Computed values

InNiCu$_{2}$ in F$\bar{4}$3m, cubic / PBE / D(E) averaged from about 0.2 eV below to about 0.2 eV above E$_{F}$ 0.434 states/eV per atom / mean Fermi speed 8.066 10⁵ m/s / elastic modulus C$_{11}$ 125.7 GPa / elastic modulus C$_{12}$ 126.3 GPa / elastic modulus C$_{44}$ 68.52 GPa
W$_{2}$SSe$_{3}$, 2D sheet, uniaxially strained in-plane by +3%, normal to a shortest lattice vector / GFN1-xTB (tight binding) / direction-averaged hole mass m$_{h}$ (harmonic mean) 0.774 m_e / energy relative to the unstrained structure 8.667 meV atom⁻¹ / in-plane uniaxial stress (+ tensile, − compressive) 2.901 N/m
GeSi$_{2}$ in Imma, orthorhombic / LDA (remark: without LO-TO splitting) / highest Γ-point phonon frequency 506 cm-1
Pb2TiHfO6 in P4mm / vdW-DF-C09 / theoretical band-gap energy 1.78 eV
BiNi$_{2}$Y$_{5}$ in I4/mcm, tetragonal, ε$_{biax}$ = +2.4% in the (001) plane, all other strains zero / PBEsol (remark: doubtful: the average over energy may be far from the value at the Fermi level itself, and can even change the other way) / D(E) averaged from about 0.4 eV below to about 0.4 eV above E$_{F}$ 1.073 states/eV per atom
MoLa$_{2}$N$_{2}$O$_{2}$ in P$\bar{6}$m2, hexagonal, under 5 GPa / PBEsol / magnetic moment 0.14 Bohr magnetons per atom
InSc$_{2}$YN$_{4}$ in I$\bar{4}$m2, tetragonal / PBE / Θ$_{D}$ (elastic) 639.5 K
ScSi$_{2}$NbO$_{8}$ in I$\bar{4}$m2, tetragonal, +3.6% equibiaxial strain in (001) / PBE / ε$_{⊥}$ (normal to the (001) plane) -1.968 %
A15 CoV$_{3}$ / PBEsol (remark: doubtful) / D(E) averaged from about 0.2 eV below to about 0.2 eV above E$_{F}$ 0.765 states/eV per atom
Cs4WTeO6 in P3, +6.75% shear strain between [1-100] and [11-20] / LDA / mean nearest-neighbour distance 2.193 Å / smallest first-neighbour distance of oxygen 1.774 Å / first-shell O bond distance (max.) 1.873 Å
Al$_{4}$NiCoPt$_{2}$ in P4/mmm, tetragonal / PET-OMat-S (machine-learned potential) / lowest optical phonon frequency at Γ (imaginary shown as negative) 89.82 cm-1
WTaN$_{2}$ in P3m1, trigonal, -2% axial strain in the [0001] direction / r²SCAN / average transverse strain 1.036 %
Al$_{6}$ZnPd in Pmmm, orthorhombic / PBE / formation energy -0.20 eV per atom
Pb$_{2}$W in P6$_{2}$22, hexagonal, under 1.5 GPa / PBE / lattice parameter along the a axis 5.532 Å / c-axis length 7.614 Å / ρ 14.77 g/cm3 / mean nearest-neighbour distance 2.986 Å / smallest first-neighbour distance of tungsten 2.986 Å / first-shell W bond distance (max.) 3.219 Å
Zr$_{2}$CoNaH$_{11}$ in C2/m, monoclinic / LDA / cell volume per atom 8.4 Å3/atom
ZrSi$_{5}$N$_{8}$ in I$\bar{4}$, tetragonal, same cell size and shape as GeSi$_{5}$N$_{8}$ / GFN1-xTB (tight binding) / theoretical E$_{g}$^dir 1.912 eV
SnGeSi$_{2}$O$_{8}$ in Pm, monoclinic, +2% equibiaxial strain in (010) / PBE / cell volume per atom 9.8 Å3/atom
LiPt$_{7}$ in Fm$\bar{3}$m, cubic, same cell size and shape as Pt$_{7}$Cu / PBEsol / D(E) averaged from about 0.2 eV below to about 0.2 eV above E$_{F}$ 1.167 states/eV per atom / G$_{VRH}$ 93.83 GPa / Hill Young's modulus E$_{H}$ 250.0 GPa / elastic modulus C$_{11}$ 342.2 GPa / elastic modulus C$_{12}$ 201.3 GPa / elastic modulus C$_{44}$ 113.7 GPa
W$_{2}$AlLiO$_{8}$ in P2, monoclinic, -2.25% equibiaxial strain in (100) / HSE06@PBE / theoretical E$_{g}$^dir 5.021 eV
beta-tin-type InSb in I$\bar{4}$m2, tetragonal / PET-OMAD-S (machine-learned potential) / cell volume per atom 26.7 Å3/atom; vs experiment: InSb (F-43m): volume 33.85 Å³/atom (diffraction)
δ-GaSe, +1% axial strain in the [11$\bar{2}$0] direction / LDA / direction-averaged hole mass m$_{h}$ (harmonic mean) 0.196 m_e; vs experiment: GaSe (P63mc): hole mass 1.33 m_e (film, 2 layers, in the basal plane, room-temperature ARPES)
TiZrO$_{4}$ in P2$_{1}$, monoclinic, -1.5% axial strain in the [010] direction / LDA / first-shell Zr bond distance (max.) 2.200 Å / average transverse strain 0.723 %
Al2PAs in P-4m2 / PBE+D3(BJ) (remark: without LO-TO splitting) / highest Γ-point phonon frequency 422 cm-1
AuCoNbY in Amm2, orthorhombic, +1.5% axial strain in the [001] direction / r²SCAN / D(E) averaged from about 0.2 eV below to about 0.2 eV above E$_{F}$ 0.462 states/eV per atom / mean Fermi speed 3.849 10⁵ m/s / energy relative to the unstrained structure 0.397 meV atom⁻¹ / tension-positive uniaxial stress 0.574 GPa